{"compound": "ordered Sc0.8Al0.2N", "space_group": "#139", "method": "PET-OMAD-S (machine-learned potential)", "average volume per atom [Å^3/atom]": 11}
{"compound": "Ni6AlSn6", "space_group": "#191", "method": "DFT (PBE)", "magnetic moment per atom [μB/atom]": 0.0}
{"compound": "B2Al3P4As", "space_group": "#160", "method": "r2SCAN meta-GGA", "remark": "without LO-TO splitting", "highest optical phonon frequency at Γ [cm-1]": 713}
{"compound": "SrPbHf2O6", "space_group": "#123", "method": "r2SCAN meta-GGA", "unit-cell parameter a [Å]": 4.124, "cell length c [Å]": 8.252, "mass density [g/cc]": 8.848, "nearest-neighbor distance averaged over all atoms [Å]": 2.229}
{"compound": "TeMoO6", "space_group": "#123", "method": "PET-MAD-S 1.6 (machine-learned potential)", "minimum optical phonon frequency ω_min at the Γ point (imaginary modes negative) [cm-1]": -359.8}
{"compound": "w-boron nitride", "space_group": "#186", "system": "(10-10) plane strained biaxially by +2%", "method": "LAK", "remark": "without LO-TO splitting", "highest optical phonon frequency at Γ [cm-1]": 1121, "experiment": "unstrained BN (hexagonal, AA' stacking, P63/mmc): highest zone-centre phonon = 1366 cm⁻¹ (Raman spectroscopy)"}
{"compound": "rocksalt yttrium monotelluride", "method": "DFT (PBEsol)", "remark": "doubtful: it includes the strain energy of another functional's geometry", "total energy with respect to the P-6m2 structure [meV atom⁻¹]": -15.59}
{"compound": "ordered Sc0.75Al0.25N", "space_group": "#187", "method": "DFT (PBE)", "average volume per atom [Å^3/atom]": 13}
{"compound": "cubic BaTiO3", "space_group": "Pm-3m", "method": "MACE-MPA-0+D3(BJ) (machine-learned potential)", "ΔEf [eV/atom]": -3.3, "experiment": "BaTiO3 (P4mm): formation enthalpy = -1659.8 kJ/mol (298 K)"}
{"compound": "zincblende hafnium nitride", "system": "(001) plane strained biaxially by +2.4%", "method": "LAK", "density of electronic states g(E) within roughly 0.2 eV on either side of the Fermi level [states/eV per atom]": 0.307, "mean Fermi speed [10⁵ m/s]": 7.770, "E_strain [meV atom⁻¹]": 17.07, "mean biaxial stress (tension positive) [GPa]": 7.652}
{"compound": "NaCuSe", "space_group": "#129", "system": "+2.4% uniaxial strain parallel to [110]", "method": "r2SCAN meta-GGA", "calculated Eg^dir [eV]": 0.537}
{"compound": "zirconium monosilicide", "space_group": "#225", "method": "DFT (PBEsol)", "ΔEf [eV/atom]": -0.7, "experiment": "ZrSi (phase not stated): formation enthalpy = -155 kJ/mol, or -0.802 eV/atom (298 K)"}
{"compound": "RbInS2", "space_group": "I-42d", "method": "DFT (PBEsol)", "ΔEf [eV/atom]": -0.9}
{"compound": "Sr2CP2Cl2", "space_group": "#12", "method": "DFT-LDA", "me* [m_e]": 1.94}
{"compound": "silver indium selenide", "space_group": "#156", "method": "PBE+D3(BJ)", "remark": "doubtful", "mean Fermi speed [10⁵ m/s]": 2.268}
{"compound": "Mn6PtNi5", "space_group": "#10", "system": "(010) plane strained biaxially by -2.4%", "method": "DFT (PBE)", "unit-cell parameter a [Å]": 6.639, "unit-cell edge length b [Å]": 3.022, "cell length c [Å]": 8.263, "mass density [g/cc]": 8.802, "nearest-neighbor distance averaged over all atoms [Å]": 2.523, "distance from platinum to the closest atom in its first coordination shell [Å]": 2.632}
{"compound": "ordered CuIn0.5Al0.5O2", "space_group": "#164", "method": "MACE-MPA-0 (machine-learned potential)", "incompressibility [GPa]": 130}
{"compound": "B2 TiPt", "system": "6 GPa", "method": "MEAM (force field)", "remark": "without LO-TO splitting", "highest optical phonon frequency at Γ [cm-1]": 276}
{"compound": "wurtzite SiGe", "space_group": "P63mc", "system": "-0.8% biaxial strain in the (0001) plane", "method": "DFT (PBE)", "E_strain [meV atom⁻¹]": 1.672, "mean biaxial stress (tension positive) [GPa]": -1.532}
{"compound": "LiReSbBi", "space_group": "#139", "method": "DFT (PBE)", "density of electronic states g(E) within roughly 0.2 eV on either side of the Fermi level [states/eV per atom]": 0.708, "spin polarization near EF [%]": 5.08, "maximum local spin moment [μB]": 0.146}
{"compound": "Ga2AsSb", "space_group": "Pmc21", "method": "DFT (PBE)", "maximum first-shell As–neighbour separation r_max [Å]": 2.530}
{"compound": "elpasolite Cs2LiLaI6", "method": "DFT (PBEsol)", "ΔEf [eV/atom]": -1.7}
{"compound": "cuprous oxide", "space_group": "#224", "system": "-1.5% uniaxial strain parallel to [111]", "method": "MACE-MPA-0+D3(BJ) (machine-learned potential)", "average volume per atom [Å^3/atom]": 13, "experiment": "unstrained Cu2O (Pn-3m): volume = 12.97 Å³/atom (diffraction)"}
{"compound": "ordered In0.375Ga0.625P", "space_group": "#156", "method": "PET-MAD-S 1.6 (machine-learned potential)", "polycrystalline shear modulus in the Voigt-Reuss-Hill approximation [GPa]": 41.02, "E_VRH [GPa]": 103.7, "elastic stiffness c11 [GPa]": 130.3, "elastic stiffness c12 [GPa]": 50.07, "elastic stiffness c13 [GPa]": 33.17, "elastic stiffness c33 [GPa]": 165.7}
{"compound": "barium yttrium tantalate", "space_group": "#225", "method": "DFT (PBEsol)", "incompressibility [GPa]": 151, "experiment": "bulk modulus = 157 GPa (powder, synchrotron X-ray diffraction in a diamond anvil cell)"}
{"compound": "NaInO2", "space_group": "R-3m", "system": "+0.8% biaxial strain in the (0001) plane", "method": "GLLB-SC", "me* [m_e]": 0.37}
{"compound": "GeS2", "space_group": "P42/nmc", "system": "-4.5% biaxial strain in the (001) plane, other dimensions held", "method": "PBE+D3(BJ)", "E_strain [meV atom⁻¹]": 44.52, "mean biaxial stress (tension positive) [GPa]": -7.858}
{"compound": "Li4MgPbO4", "space_group": "C2/m", "method": "r2SCAN meta-GGA", "density of electronic states g(E) within roughly 0.2 eV on either side of the Fermi level [states/eV per atom]": 0.108}
{"compound": "ordered Sc0.5In0.5N", "space_group": "#25", "system": "(001) plane strained biaxially by -1.5%", "method": "DFT (PBEsol)", "E_strain [meV atom⁻¹]": 7.251, "mean biaxial stress (tension positive) [GPa]": -6.390}
{"compound": "Cs2AgYBr6", "space_group": "#139", "method": "B3LYP", "calculated band gap Eg [eV]": 5.0}
{"compound": "MgMnSe2", "space_group": "Cm", "method": "PET-OMat-S+D3(BJ) (machine-learned potential)", "remark": "without LO-TO splitting", "highest optical phonon frequency at Γ [cm-1]": 316}
{"compound": "boron arsenide", "space_group": "#194", "system": "+1.5% uniaxial strain parallel to [11-20]", "method": "rev-vdW-DF2", "average volume per atom [Å^3/atom]": 19, "experiment": "unstrained BAs (F-43m): volume = 13.63 Å³/atom (diffraction)"}